N2 Ru1 Ta1 (P-6, No. 174) was studied in DFT-PBE, where its cell volume per atom equals 11.1 Å^3/atom.

Within DFT (LDA), Ge1 Sb2 Se2 Te2 (R3m, No. 160) is found to have a cell volume per atom of 27.0 Å^3/atom.

Within PET-OMat-S (machine-learned potential), O4 Ti1 V1 (P-42_1m, No. 113) (uniaxial strain ∥ [001]: -1%) is found to have a cell volume per atom of 10.5 Å^3/atom.

Measurements on HGaO2 (Pnma) at ambient pressure find a volume of 8.21 Å³/atom (303 K, diffraction). Within DFT-PBE, β-HGaO2 (at a pressure of 10 GPa) is found to have a cell volume per atom of 7.7 Å^3/atom.

ZrTiTa4Si12 (P2) was studied in PET-MAD-S 1.6 (machine-learned potential), where its cell volume per atom equals 14.5 Å^3/atom.

Ruddlesden-Popper distrontium stannate (I4/mmm, No. 139) (biaxially strained by +1.6% in the (110) plane) was studied in rigid-ion Morse (force field), where its cell volume per atom equals 15.3 Å^3/atom.

Co1 Cu1 In1 Ni1 (F-43m, No. 216) was studied in DFT-PBEsol, where its cell volume per atom equals 12.8 Å^3/atom.

Within SCAN, Al1 As2 In2 Sb1 (P3m1, No. 156) (at a pressure of 4 GPa) is found to have a cell volume per atom of 26.5 Å^3/atom.

Experiment gives B7 Fe1 Y3 (Cmcm) a volume of 11.59 Å³/atom (diffraction). B7 Fe1 Y3 (Cmcm, No. 63) was studied in DFT-PBE, where its cell volume per atom equals 11.3 Å^3/atom.

BaSrTi2O6 (BST 50/50) (Pm, No. 6) (at a pressure of 3 GPa) was studied in DFT-PBEsol, where its cell volume per atom equals 12.0 Å^3/atom.

Within DFT-PBEsol, Ag3 Au1 In3 Sb1 (Pmm2, No. 25) is found to have a cell volume per atom of 21.1 Å^3/atom.

Within DFT-PBEsol, Al2 N1 P1 (P3m1, No. 156) (uniaxial strain ∥ [1-100]: +2.4%) is found to have a cell volume per atom of 15.1 Å^3/atom.

Experiment gives SrZrO3 (Pnma) a volume of 13.79 Å³/atom (diffraction). SrZrO3 (strontium zirconium oxide) (P4/mbm, No. 127) was studied in rigid-ion Morse (force field), where its cell volume per atom equals 14.1 Å^3/atom.

Within DFT-PBE, HfMn6SiP3 (P-6m2) is found to have a cell volume per atom of 12.4 Å^3/atom.

Within DFT-PBE, Ba1 Cu2 Ge1 O4 (P-3m1, No. 164) is found to have a cell volume per atom of 17.5 Å^3/atom.

Hf1 O8 Zr3 (P1, No. 1) was studied in DFT-PBE, where its cell volume per atom equals 11.9 Å^3/atom.

Within RPBE, Al2 Ni1 Rh1 (P4/mmm, No. 123) is found to have a cell volume per atom of 13.2 Å^3/atom.

Fe2 Ga1 Mn1 (I4/mmm, No. 139) was studied in DFT-PBEsol, where its cell volume per atom equals 11.0 Å^3/atom.

Within TPSS, S2 Sc1 Tl1 (P6_3/mmc, No. 194) (biaxially strained by +2.4% in the (10-10) plane) is found to have a cell volume per atom of 23.9 Å^3/atom.

Within rigid-ion Morse (force field), Ba3 O9 Sn1 Ti2 (Cmmm, No. 65) (biaxially strained by -3% in the (001) plane) is found to have a cell volume per atom of 12.8 Å^3/atom.

Ge1 O8 Ti3 (Pm, No. 6) was studied in DFT-r2SCAN, where its cell volume per atom equals 15.4 Å^3/atom.

Ti2Co21B6 (Fm-3m) was studied in DFT-PBE, where its cell volume per atom equals 9.9 Å^3/atom.

Within RPBE, Bi1 Na6 P1 (P-6m2, No. 187) is found to have a cell volume per atom of 29.0 Å^3/atom.

Within PET-OMat-S (machine-learned potential), CsCl-type BeNi is found to have a cell volume per atom of 8.8 Å^3/atom.

In the lab, As (R-3m) shows a volume of 21.33 Å³/atom (78 K, diffraction). As (arsenic) (Pm-3m, No. 221) was studied in DFT (LDA), where its cell volume per atom equals 19.1 Å^3/atom.

YAl3C3 (P63/mmc) was studied in PET-OMAD-S (machine-learned potential), where its cell volume per atom equals 12.4 Å^3/atom.

Experiment gives CuGaS2 (I-42d) a volume of 18.75 Å³/atom (diffraction). CuGaS2 (P3m1) was studied in PET-MAD-S 1.6 (machine-learned potential), where its cell volume per atom equals 18.8 Å^3/atom.

NbSnS4 (P2/m) was studied in PBE+D3(BJ), where its cell volume per atom equals 21.1 Å^3/atom.

Cd1 S1 Se1 Zn1 (Pmm2, No. 25) (biaxially strained by +2% in the (010) plane) was studied in SevenNet-l3i5 (machine-learned potential), where its cell volume per atom equals 25.4 Å^3/atom.

Within PET-OMat-S (machine-learned potential), O8 Ti2 V1 W1 (C2/m, No. 12) (biaxially strained by +1% in the (010) plane) is found to have a cell volume per atom of 11.2 Å^3/atom.

Within DFT-r2SCAN, S5 Se3 Sn4 (R3m, No. 160) is found to have a cell volume per atom of 25.0 Å^3/atom.

Ge1 S2 Sb2 Te2 (I-4m2, No. 119) was studied in DFT-r2SCAN, where its cell volume per atom equals 28.2 Å^3/atom.